{"compound": "V2Au", "space_group": "C2/m", "system": "+1% biaxial strain in the (100) plane", "method": "PBEsol", "volume [Å³/atom]": 14}
{"compound": "Cu2Rh5", "space_group": "No. 71", "system": "-1.2% [001] uniaxial strain", "method": "r2SCAN", "longest distance from Rh to its first shell of neighbours [Å]": 2.686, "mean transverse strain [%]": 0.389}
{"compound": "PbCd6S7", "space_group": "R3m", "method": "HSE06", "computed smallest direct gap [eV]": 2.227}
{"compound": "AlGa7Te8", "space_group": "No. 156", "method": "vdW-DF2", "formation energy [eV/atom]": -0.4}
{"compound": "SrNaSb", "space_group": "No. 194", "system": "+1% [1-100] uniaxial strain", "method": "LDA", "volume [Å³/atom]": 30}
{"compound": "Ag9InSn2", "space_group": "P-6m2", "system": "+3% biaxial strain in the (0001) plane", "method": "r2SCAN", "volume [Å³/atom]": 20}
{"compound": "HfBe2", "space_group": "No. 191", "method": "HSE06", "computed band gap [eV]": 0.0}
{"compound": "carbonyl sulfide", "space_group": "No. 160", "system": "+2% (10-10) biaxial strain, out-of-plane dimension fixed", "method": "HSE06+D3", "electron effective mass [m_e]": 1.52}
{"compound": "Zn2STe", "space_group": "R3m", "method": "HSE06", "computed band gap [eV]": 1.3, "experiment": "ZnS0.5Te0.5 (alloy): band gap = 2.36 eV"}
{"compound": "AlHfGe", "space_group": "No. 63", "system": "(001)-plane biaxial strain: +0.75%", "method": "SOGGA", "computed band gap [eV]": 0.0}
{"compound": "CuAu-ordered CuInS2", "space_group": "P-4m2", "system": "+1% uniaxial strain along [110]", "method": "PBEsol", "energy relative to the unstrained cell [meV/atom]": 0.227, "uniaxial stress, positive in tension [GPa]": 0.474}
{"compound": "AgCo", "space_group": "No. 166", "system": "ferromagnetic configuration", "method": "RPA@PBEsol", "remark": "doubtful: it includes the strain energy of another functional's geometry", "formation energy [eV/atom]": 0.3}
{"compound": "In4GeP2Te", "space_group": "No. 121", "method": "r2SCAN", "formation energy [eV/atom]": -0.3}
{"compound": "CsGeN", "space_group": "No. 129", "method": "HSE06", "computed band gap [eV]": 3.3}
{"compound": "WCrNi", "space_group": "Imma", "method": "optPBE-vdW", "computed band gap [eV]": 0.0}
{"compound": "Mn5VTa4", "space_group": "No. 123", "system": "(001)-plane biaxial strain: -1%", "method": "HSE06", "computed band gap [eV]": 0.0}
{"compound": "Ga4Ta3", "space_group": "No. 71", "method": "PET-OMat-S (machine-learned potential)", "lowest optical phonon at the zone centre (negative if imaginary) [cm⁻¹]": 24.46}
{"compound": "ScHSSe", "space_group": "No. 36", "method": "r2SCAN+rVV10", "volume [Å³/atom]": 22}
{"compound": "FeRh2Ge", "space_group": "I4/mmm", "system": "spins parallel", "method": "LDA", "density of states within about 0.4 eV of the Fermi level [states/eV per atom]": 0.899, "spin polarisation near the Fermi level [%]": -44.84, "largest spin moment on one atom [μB]": 2.745}
{"compound": "SnZnTi6", "space_group": "No. 123", "system": "(001)-plane biaxial strain: +1.5%", "method": "PET-MAD-S 1.6 (machine-learned potential)", "energy relative to the unstrained cell [meV/atom]": 1.662, "mean in-plane stress, positive in tension [GPa]": 1.117}
{"compound": "Pt2MnZr", "space_group": "No. 123", "method": "PBEsol", "magnetic moment [μB/atom]": 0.7}
{"compound": "RuCr3Mo2Mn2", "space_group": "No. 47", "system": "under 9 GPa", "method": "PBEsol", "density of states within about 0.2 eV of the Fermi level [states/eV per atom]": 1.007, "spin polarisation near the Fermi level [%]": 19.80, "largest spin moment on one atom [μB]": 2.632}
{"compound": "FeCu3Se2S2", "space_group": "No. 35", "method": "r2SCAN", "lattice constant a [Å]": 7.548, "lattice constant b [Å]": 7.803, "lattice constant c [Å]": 5.427, "density [g/cm³]": 4.868, "mean distance to the nearest neighbour [Å]": 2.279}
{"compound": "AlIn3P3As", "space_group": "No. 156", "system": "(0001)-plane biaxial strain: -2.25%", "method": "HSE06", "electron effective mass [m_e]": 0.11}
{"compound": "Al2In4PAs5", "space_group": "No. 156", "method": "r2SCAN", "computed band gap [eV]": 0.8}
{"compound": "PbTl2Se3", "space_group": "No. 12", "method": "r2SCAN", "computed band gap [eV]": 0.0}
{"compound": "nickeline (nickel arsenide)", "system": "(10-10)-plane biaxial strain: +3%", "method": "LDA", "lowest optical phonon at the zone centre (negative if imaginary) [cm⁻¹]": 112.6}
{"compound": "IrPTe", "space_group": "No. 14", "method": "r2SCAN", "remark": "doubtful: two programs disagree under PBEsol", "electron effective mass [m_e]": 0.73}
{"compound": "Ta2NaKO6", "space_group": "No. 38", "system": "(001)-plane biaxial strain: +4.5%", "method": "PBEsol", "energy relative to the unstrained cell [meV/atom]": 55.26, "mean in-plane stress, positive in tension [GPa]": 14.91}
{"compound": "Sn2Ru", "space_group": "No. 140", "method": "PET-OMat-S (machine-learned potential)", "volume [Å³/atom]": 20, "experiment": "volume = 19.37 Å³/atom (diffraction)"}
{"compound": "Ti3Nb2Mo2", "space_group": "C2/m", "method": "PBEsol", "volume [Å³/atom]": 16}
{"compound": "YAB (Al3YB4O12)", "space_group": "No. 155", "system": "under 8 GPa", "method": "PBEsol", "electron effective mass [m_e]": 1.78}